Q: What does r²SCAN give for AlAsS2 in P2/c (at 1.5 GPa)?
A: The volume per atom is 19 Å³ per atom.

Q: What does PET-OMat-S (machine-learned potential) give for FeCoNi2 in I4/mmm (-2.4% biaxial strain in the (001) plane)?
A: The volume per atom is 11 Å³ per atom.

Q: What does MACE-MPA-0 (machine-learned potential) give for CdAs₂ in Pna2₁?
A: The volume per atom is 28 Å³ per atom.

Task: estimate the rev-vdW-DF2 result for HBr phase III ((001) biaxial strain, ε = +1.2%).
Answer: volume per atom 22 Å³ per atom
Measurements on unstrained HBr (Cmc21) find a volume of 23.36 Å³/atom (diffraction).

Q: What does PBEsol give for Sc₅PSe₄ in I4/m (pressure: 8 GPa)?
A: The volume per atom is 18 Å³ per atom.

Task: estimate the PBEsol result for CuLa₃ in Cmcm.
Answer: volume per atom 28 Å³ per atom

Task: estimate the r²SCAN result for Al4SiC4 in P63mc (+2% uniaxial strain along [0001]).
Answer: volume per atom 11 Å³ per atom
As measured, unstrained Al4SiC4 (P63mc) has a volume of 11.20 Å³/atom (298 K, diffraction).

Task: estimate the r²SCAN result for Ba₂RbCsP₂ in P-4m2.
Answer: volume per atom 41 Å³ per atom

Task: estimate the r2SCAN+D3(BJ) result for SiS₂ in P6₃/mmc.
Answer: volume per atom 18 Å³ per atom
Measurements on SiS2 (I-42d) find a volume of 21.34 Å³/atom (diffraction).

Task: estimate the MACE-MPA-0 (machine-learned potential) result for Al₆CoGe₂ in P-62c.
Answer: volume per atom 16 Å³ per atom

Q: What does r2SCAN+rVV10 give for C₆H₁₀Cl₄N₄Pt in P-1 (pressure: 1.5 GPa)?
A: The volume per atom is 11 Å³ per atom.
As measured, C6H10Cl4N4Pt (P-1) at ambient pressure has a volume of 12.77 Å³/atom (293 K, diffraction).

Task: estimate the HSE06 result for La₄N₂O₃ in C2/m ((001) biaxial strain, ε = +0.8%).
Answer: volume per atom 19 Å³ per atom

Task: estimate the PBEsol result for CsSrBiBr6 in P-31c.
Answer: volume per atom 44 Å³ per atom

Task: estimate the PET-OMat-S (machine-learned potential) result for Sn₂CuAuPd₄ in Pmmm ((001) biaxial strain, ε = -1.5%).
Answer: volume per atom 16 Å³ per atom

Q: What does PBEsol give for InZn₄Cu₅ in P4/mmm (ε_[110] = +1.6%, uniaxial)?
A: The volume per atom is 13 Å³ per atom.

Q: What does PET-MAD-S 1.6 (machine-learned potential) give for Zn₃Pd₅ in Cmmm ((010) biaxial strain, ε = -1.5%)?
A: The volume per atom is 14 Å³ per atom.

Q: What does r²SCAN give for Al₂InScO₆ in P-3m1?
A: The volume per atom is 11 Å³ per atom.

Q: What does r²SCAN give for Mg4TiSnO8 in P-1 (-1.5% biaxial strain in the (001) plane)?
A: The volume per atom is 12 Å³ per atom.

Task: estimate the PET-OMat-S (machine-learned potential) result for Cd5SSeTe3 in Cm (+4.5% biaxial strain in the (001) plane).
Answer: volume per atom 34 Å³ per atom

Q: What does PBEsol give for Pt₅W in Amm2?
A: The volume per atom is 15 Å³ per atom.

Task: estimate the HISS result for Cu₅Co₆Nb in Cmmm (remark: doubtful: it relaxed to a cell whose proportions differ from the given one's by over 8%).
Answer: volume per atom 13 Å³ per atom

Task: estimate the PBEsol result for GaPd₅Zr in P4/mmm (ε_[001] = +1%, uniaxial).
Answer: volume per atom 16 Å³ per atom

Q: What does PBEsol give for Hg₂Sn₄S₃Te₃ in Pm?
A: The volume per atom is 29 Å³ per atom.

Q: What does GFN1-xTB (tight binding) give for Pb3CdSe4 in I4/mmm (I4mm order)?
A: The volume per atom is 26 Å³ per atom.

Task: estimate the PET-OMAD-S (machine-learned potential) result for BePb3S4 in I-42m.
Answer: volume per atom 28 Å³ per atom

Task: estimate the PET-OMat-S (machine-learned potential) result for ZnTe in P6₃mc ((0001) biaxial strain, ε = -1%).
Answer: volume per atom 29 Å³ per atom
In the lab, unstrained ZnTe (F-43m) shows a volume of 28.22 Å³/atom (diffraction).

Q: What does PBEsol give for Ta₇Ti in P4/mmm (ε_[001] = +2%, uniaxial)?
A: The volume per atom is 18 Å³ per atom.

Q: What does PBEsol give for ZrTiCN in P4mm?
A: The volume per atom is 11 Å³ per atom.

Task: estimate the vdW-DF2 result for Ag2ZnSnS4 in I-42m (at 6 GPa).
Answer: volume per atom 23 Å³ per atom

Q: What does r²SCAN give for TaY₂N₃O in Immm?
A: The volume per atom is 14 Å³ per atom.

Q: What does r²SCAN give for Co₂Ir₃ in Cmmm (remark: doubtful)?
A: The volume per atom is 13 Å³ per atom.

Task: estimate the r²SCAN result for RuLiSi₂O₆ in R3.
Answer: volume per atom 8 Å³ per atom